Ga3As2N in I-4m2 by DFT (PBEsol) => formation energy -0.16 eV atom⁻¹
B31 NiSi by PET-OMat-S (machine-learned potential) => cell volume per atom 12.1 Å^3/atom; vs experimental value: volume = 12.09 Å³/atom (diffraction)
TaNb2WO8 in Cmm2 by DFT (r2SCAN) => DOS within ~0.4 eV of EF 0.383 states/eV per atom, VRH shear modulus G 87.51 GPa, aggregate Young's modulus Y (VRH) 234.6 GPa
1T-TaSe2 in P-3m1, sheet, 1 layer by LDA (VWN) => DOS within ~0.2 eV of EF 0.620 states/eV per atom
wurtzite InN in P63mc, (10-10) surface, 9.2 Å film by DFT (PBEsol) => surface energy σ 1.35 J/m^2
PdTe2 in P-3m1, (10-10) surface, 17.7 Å film by DFT (r2SCAN) => vacuum work function 4.88 eV
Bi2Sb2S3Te3 in Cm by PBE+D3(BJ) => unit cell dimension a 7.167 Å, cell parameter along the b axis 4.136 Å, lattice constant c 19.24 Å, calculated density 6.694 g cm⁻³, nearest-neighbor distance averaged over all atoms 2.860 Å, average distance between Te and its 3 nearest neighbours 3.085 Å
Pb2TeSe, nanosheet by PBE0@PBE => conduction band minimum below the vacuum level 3.06 eV